Calculated properties

With LDA, we obtain for Cu2MgTa in Fm-3m a density of states within about 0.2 eV of the Fermi level of 0.470 states/eV per atom, a mean Fermi velocity of 4.960 10⁵ m/s, a shear modulus (Hill average) of 68.23 GPa, a Young's modulus (Hill average) of 179.0 GPa, an elastic constant C11 of 209.7 GPa and an elastic constant C12 of 133.2 GPa.
Calculations on CaO6OsRu in P312 with TASK (remark: doubtful) yield a magnetic moment of 0.00 μB per atom.
Calculations on Al2N3Sc in I-4m2 (uniaxial [100] strain of -1.5%) with HSE06 yield a theoretical band gap of 3.56 eV.
With HSE06, we obtain for Al2GaPdSr2 in P-6m2 a density of states within about 0.4 eV of the Fermi level of 0.543 states/eV per atom, a shear modulus (Hill average) of 22.22 GPa, a Young's modulus (Hill average) of 57.38 GPa, an elastic constant C11 of 93.75 GPa, an elastic constant C12 of 42.31 GPa and an elastic constant C13 of 35.27 GPa.
Calculations on ordered AlAs0.5Sb0.5 in R3m with LDA yield a hole mass (harmonic mean over directions) of 0.194 m_e.
Calculations on Se2Te in C2 (uniaxial [010] strain of -0.8%) with HSE06+D3 (remark: without LO-TO splitting) yield a highest zone-center phonon of 238 cm⁻¹.
With PBEsol, we obtain for NaCuF2 in P63/mmc a lowest optical phonon at the zone centre (negative if imaginary) of -92.63 cm⁻¹, a reflectance at 589 nm of 5.822 %, a refractive index at 589 nm of 1.611, an extinction coefficient at 589 nm of 0.160, a refractive index at 193 nm of 1.590 and an extinction coefficient at 193 nm of 0.617.
With SevenNet-0 (machine-learned potential), we obtain for Ni3P4PdRu4 in P-43m a bulk modulus of 209 GPa.
With vdW-DF2, we obtain for HfSe4V in P2/m a lowest optical phonon at the zone centre (negative if imaginary) of 46.85 cm⁻¹.
With TPSSh, we obtain for AlN (aluminum nitride) in Fm-3m (under +2.4% shear between [110] and [001]) a theoretical smallest direct gap of 6.616 eV. In the lab, AlN (F-43m) shows a smallest direct gap of 5.93 eV (film, spectroscopic ellipsometry).
Calculations on AlGaPSb in Pmc21 with r2SCAN+D3(BJ) yield a volume of 24.2 Å³ per atom.
Calculations on HfN2Pt3Zr4 in Fmmm with MACE-MPA-0 (machine-learned potential) (remark: doubtful: it relaxed to a cell whose proportions differ from the given one's by over 8%; without LO-TO splitting) yield a highest zone-center phonon of 539 cm⁻¹.